Computed values

Fe$_{7}$Co$_{3}$Al$_{10}$ (P4/mmm) | DFT-r2SCAN | bulk modulus B$_{0}$: 147 GPa
Mn4PtAl2B4O12 (I-42m) | r²SCAN+U | mean atomic volume: 11.7 Å^3/atom
BaNi$_{2}$Fe$_{2}$N$_{4}$ (P4/nbm) | DFT-r2SCAN | mean atomic volume: 14.5 Å^3/atom
CsRb$_{5}$Te$_{3}$ (Pnma) | DFT-PBEsol | magnetization M: 0.00 μ_B/atom
CrReF$_{7}$ (C222$_{1}$) | r²SCAN+U+rVV10 | magnetization M: 0.00 μ_B/atom
FeCoAl$_{4}$ (P4/mmm) | DFT-r2SCAN | density: 4.86 g/cm^3 | E$_{compound}$ − E$_{competing}$ phases: 10 meV per atom | cohesive energy: 4.29 eV atom⁻¹ | total density of states (TDOS) at E$_{F}$: 0.11 per eV per atom
SrCa$_{2}$Fe$_{6}$As$_{6}$ (C2/m) | DFT-r2SCAN | magnetization M: 0.00 μ_B/atom
Ta4V5B8 (I4/m) | DFT-r2SCAN | bulk modulus B$_{0}$: 277 GPa
LiSi$_{2}$N$_{3}$ (Cmc2$_{1}$) | GW (G₀W₀@r²SCAN) | calculated E$_{g}$: 7.44 eV; vs measured: optical gap = 6.4 eV (the energy of exciton creation, at an unstated temperature, by diffuse reflectance)
NbAuSn$_{2}$ (P$\bar{3}$) | DFT-r2SCAN | E$_{form}$: -0.07 eV atom⁻¹
BiScO$_{2}$ (P6$_{3}$/mmc) | r²SCAN+rVV10 | E$_{form}$: -2.60 eV atom⁻¹
Cu2MoO6 (Pbcn) | DFT-r2SCAN | magnetization M: 0.00 μ_B/atom